* Ag3GaAl4 (R-3m): r²SCAN volume 16.5 Å³/atom
* ZnCd2HgSb4 (Pc): HSE06 volume 28.1 Å³/atom
* InKI2 (Pnma): HSE06+D3 volume 40.3 Å³/atom
* TeO2 (Pbcn): HSE06+D3 volume 16.4 Å³/atom [expt.: TeO2 (P41212): volume 14.66 Å³/atom (diffraction)]
* SnBiTe (P-3m1): r2SCAN+rVV10 volume 33.8 Å³/atom
* Al2GaC (P63/mmc): r²SCAN volume 13.3 Å³/atom
* TiO (P-62m): r²SCAN volume 10.3 Å³/atom [expt.: TiO (Fm-3m): volume 9.89 Å³/atom (diffraction)]
* K2Ba2ZrSb2Te2 (P21/c): r²SCAN volume 44.3 Å³/atom
* Na2SO3 (P-3): optB86b-vdW volume 13.2 Å³/atom [expt.: volume 13.10 Å³/atom (diffraction)]
* Mg4Sc2N (P-3m1): r²SCAN volume 19.9 Å³/atom
* MgY6C3S4 (R-3m): HSE06 volume 18.7 Å³/atom
* Mg6Sn2Sb (P-3m1): r²SCAN volume 25.9 Å³/atom